Computed values

compound	symmetry	case	measured	functional	remark	top zone-centre optical mode [cm⁻¹]
orthorhombic BaSnO2 (barium tin oxide)	Pma2, orthorhombic	-	-	rev-vdW-DF2	without LO-TO splitting	480
CSi2O6	C222	-	-	SevenNet-l3i5 (machine-learned potential)	without LO-TO splitting	1220
monoclinic HfNb2N3 (hafnium niobium nitride)	P2/m, monoclinic	-	-	PET-OMat-S (machine-learned potential)	without LO-TO splitting	533
orthorhombic SrMgH4 (strontium magnesium hydride)	Cmc21, orthorhombic	at p = 2 GPa	-	PBE	without LO-TO splitting	1437
rhombohedral ZnHgTe2 (zinc mercury telluride)	R3m, rhombohedral	under biaxial strain of +1% in the (0001) plane	-	PET-OMAD-S (machine-learned potential)	without LO-TO splitting	173
NiAs-type niobium(II) sulfide	P63/mmc, hexagonal	under biaxial strain of +1% in the (0001) plane	-	r²SCAN	without LO-TO splitting	374
rhombohedral Sn3Si7 (tin silicide)	R3m, rhombohedral	-	-	MACE-MPA-0 (machine-learned potential)	without LO-TO splitting	412
orthorhombic TaNb2C3 (tantalum niobium carbide)	Immm, orthorhombic	under biaxial strain of -1% in the (001) plane	-	LDA	without LO-TO splitting	650
tetragonal In6ScBN8	P-42m, tetragonal	-	-	MACE-MPA-0 (machine-learned potential)	without LO-TO splitting	696
tetragonal Sn2FeNbO6 (tin iron niobium oxide)	P4/mmm, tetragonal	-	-	SevenNet-l3i5 (machine-learned potential)	without LO-TO splitting	691
monoclinic Si8C5Ge3	Pm, monoclinic	-	-	SevenNet-l3i5 (machine-learned potential)	without LO-TO splitting	889
rhombohedral MgSb2TiS6	R3, rhombohedral	-	-	PBEsol	without LO-TO splitting	339
α-elemental gallium	-	under biaxial strain of -1.2% in the (001) plane	unstrained Ga (Cmce): highest zone-centre phonon = 246 cm⁻¹ (Raman scattering)	RPBE	without LO-TO splitting	204
hexagonal cadmium(II) telluride	P63mc, hexagonal	-	CdTe (F-43m): highest zone-centre phonon = 141 cm⁻¹ (Raman scattering)	PBE+D3(BJ)	without LO-TO splitting	147
alpha-rhombohedral elemental boron	-	-	-	PBEsol	without LO-TO splitting	1185
trigonal ZrSi7C8	P3m1, trigonal	-	-	PET-OMat-S (machine-learned potential)	without LO-TO splitting	889